[LDA] Sn2Ga2Te5 (P-3m1, no. 164) (remark: doubtful: it includes the strain energy of another functional's geometry): ΔH_f = -0.2 eV/atom
[PBE] stannic oxide (SnO2) (P6222, no. 180): unit-cell parameter a = 6.035 Å, unit cell dimension c = 6.645 Å, crystallographic density D_x = 3.583 g/cc, ⟨d_NN⟩ = 1.951 Å; vs expt.: SnO2 (cassiterite, P42/mnm): density = 7 g/cm³ (synthetic)
[HSEsol] ordered Sb2S1.5Te1.5, sheet (remark: doubtful): CBM depth below vacuum = 5.1 eV
[PBE] Sr2IrNiO6 (I4/m, no. 87): magnetic moment per atom = 0.5 μB per atom
[PBEsol] In7N5As2 (R3m, no. 160): density of states N(E) averaged over approximately E_F ± 0.4 eV = 0.132 states/eV per atom
[Tersoff (force field)] ordered Ge0.125Si0.875 (P-4m2, no. 115): lowest ω_opt(Γ) (< 0 if imaginary) = 135.0 cm⁻¹
[PBEsol] TiMoCo (Ima2): maximum first-shell Mo–neighbour separation r_max = 3.126 Å
[CHGNet 0.3.0 (machine-learned potential)] orthorhombic NiGe (Pnma), -0.8% uniaxial strain along [100]: mean atomic volume = 14 A^3/atom; vs expt.: unstrained NiGe (Pnma): volume = 13.40 Å³/atom (diffraction)